delta-WN by GGA-PBE -> V/N 10.3 Å³/atom; vs expt.: volume = 10.23 Å³/atom (diffraction)
Fe3Co (space group R-3m) by DFT-LDA -> V/N 10.5 Å³/atom
ordered Sr0.5Ba0.5NbO3 (space group Fm-3m) by MACE-MPA-0 (machine-learned potential) -> V/N 13.9 Å³/atom
HfTi2Mo3N6 (space group P3m1) by SevenNet-l3i5 (machine-learned potential) (remark: doubtful: it relaxed to a cell whose proportions differ from the given one's by over 8%) -> V/N 10.4 Å³/atom
Hf2GeTiO8 (space group C222) by MACE-MPA-0 (machine-learned potential) -> V/N 12.8 Å³/atom
PbCdSSe (space group R3m), +2% uniaxial strain along [0001] by revTPSS -> V/N 24.6 Å³/atom
beta-SiC by PET-OMAD-S (machine-learned potential) -> V/N 10.3 Å³/atom; vs expt.: volume = 10.35 Å³/atom (diffraction)
NiSi2 (space group Fm-3m) by r²SCAN -> V/N 13.1 Å³/atom; vs expt.: volume = 13.17 Å³/atom (diffraction)
TiMo3S8 (space group P-6m2), ε_biax = -3% in the (0001) plane by r2SCAN+D3(BJ) -> V/N 17.2 Å³/atom
BaPbZr2O6 (space group Pmm2), ε_biax = +1% in the (001) plane by LAK -> V/N 15.4 Å³/atom
Ti3WIrCu5 (space group Amm2), at 4 GPa by PET-MAD-S 1.6 (machine-learned potential) -> V/N 13.4 Å³/atom
Cs2PbF6 (space group Fm-3m), at 1 GPa by r²SCAN -> V/N 20.6 Å³/atom
KCaWNbO6 (space group F-43m) by TPSS -> V/N 12.8 Å³/atom
ilmenite-type MgSiO3, uniaxial strain ε = -1% along [0001] by rigid-ion Morse (force field) -> V/N 9.2 Å³/atom; vs expt.: unstrained MgSiO3 (R-3): volume = 8.75 Å³/atom (diffraction)
Mn2Ni2Ir2O9 (space group P-3c1) by PBE+U -> V/N 10.9 Å³/atom
GaAlO3 (space group R-3) by GGA-PBE -> V/N 9.5 Å³/atom